Computed values

compound, space group, case, theory, result, experiment
boron nitride, "Fmm2, orthorhombic", -, r²SCAN+rVV10, density 2.312 g/cm3; ⟨dNN⟩ 1.443 angstrom; a-axis length 2.502 angstrom; c 4.327 angstrom; shortest interatomic distance involving B 1.443 angstrom, "BN (zincblende, F-43m): density = 3.4 g/cm³ (technical-grade ceramic, approximate guide value)"
CuIrAg4, "I422, tetragonal", -, DFT-r2SCAN, density 11.29 g/cm3; ⟨dNN⟩ 2.635 angstrom; a-axis length 6.397 angstrom; c 4.941 angstrom; mean distance d_avg of the 15 nearest atoms from the Ag site 3.070 angstrom, -
AuNa3O, "Pm-3m, cubic", (001)-plane biaxial strain: +3%, DFT-r2SCAN, density 4.800 g/cm3; ⟨dNN⟩ 2.475 angstrom; distance from oxygen to the closest atom in its first coordination shell 2.237 angstrom; maximum distance from O to its first-shell neighbors 2.335 angstrom; strain component in the direction normal to (001) -1.351 %, -
Au2GdSi2, "I4/mmm, tetragonal", -, DFT-PBEsol, density 11.11 g/cm3; ⟨dNN⟩ 2.571 angstrom; a-axis length 4.229 angstrom; c 10.15 angstrom; mean distance d_avg of the 16 nearest atoms from the Gd site 3.253 angstrom, "a = 4.243, c = 10.165 Å (diffraction)"
face-centered cubic platinum, -, +3% uniaxial strain parallel to [001], DFT-r2SCAN, density 21.06 g/cm3; ⟨dNN⟩ 2.754 angstrom; distance from platinum to the closest atom in its first coordination shell 2.754 angstrom; maximum distance from Pt to its first-shell neighbors 2.812 angstrom; average strain perpendicular to the loading direction -1.154 %, unstrained Pt (Fm-3m): density = 21.4 g/cm³ (at STP)
Al5P2SbAs2, C2, -, DFT-r2SCAN, density 3.376 g/cm3; ⟨dNN⟩ 2.423 angstrom; a-axis length 12.71 angstrom; b 5.695 angstrom; c 8.988 angstrom; angle β between the conventional lattice vectors a and c 134.9 deg, -
Ni2CoPtSi2, "P4mm, tetragonal", -, DFT-r2SCAN, density 9.971 g/cm3; ⟨dNN⟩ 2.273 angstrom; a-axis length 3.458 angstrom; c 5.956 angstrom; mean distance d_avg of the 13 nearest atoms from the Co site 2.702 angstrom, -
Zn2Ag4Si2Se3S5, "P1, triclinic", -, DFT-PBEsol, density 4.928 g/cm3; ⟨dNN⟩ 2.278 angstrom; a-axis length 6.446 angstrom; b 6.693 angstrom; c 7.932 angstrom; average distance between S and its 4 nearest neighbours 2.367 angstrom, -